First-principles data

BaCrF4 (R-3); r2SCAN+U; volume 17.6 Å³ per atom
A15 V3Sn (Pm-3n), no spin; DFT (r2SCAN); density 7.50 g/cm³; cohesive energy 4.42 eV/atom; states at Fermi level 1.42 per eV per atom
Fr2NiCl4 (Cmcm); r2SCAN+U; formation energy -1.72 eV per atom
SmN (Fm-3m); DFT (PBE); volume 16.3 Å³ per atom [expt.: volume = 15.89 Å³/atom (diffraction)]
TiNF (I41md); DFT (r2SCAN); volume 12.4 Å³ per atom
KIO3 (R3m); DFT (r2SCAN); formation energy -0.88 eV per atom [expt.: KIO3 (P1): formation enthalpy = -1.039 eV/atom (298 K)]
LiBC (P63/mmc); r2SCAN+rVV10; bulk modulus 160 GPa
Zr6CuAs2 (P-62m); DFT (r2SCAN); volume 19.8 Å³ per atom
ZrPtGe (Pnma); hybrid DFT (HSE06); density 11.69 g/cm³; energy above competing phases 30 meV/atom
Cs2GeI6 (Fm-3m); DFT (r2SCAN); formation energy -0.93 eV per atom
ScNi2Si2 (I4/mmm); DFT (PBE); bulk modulus 144 GPa
CsAlTiO4 (F-43m); DFT (PBEsol); net magnetic moment 0.00 μB per atom
CaMn2Cl6 (Pnnm); r2SCAN+U; density 2.75 g/cm³; energy above competing phases 19 meV/atom
Ca2CoNi2Al (Cmcm); DFT (PBE); volume 16.6 Å³ per atom
Co2O(SO4) (I41/amd); r2SCAN+U; volume 11.3 Å³ per atom
NaPr2OsO6 (P21/c); DFT (r2SCAN); formation energy -2.61 eV per atom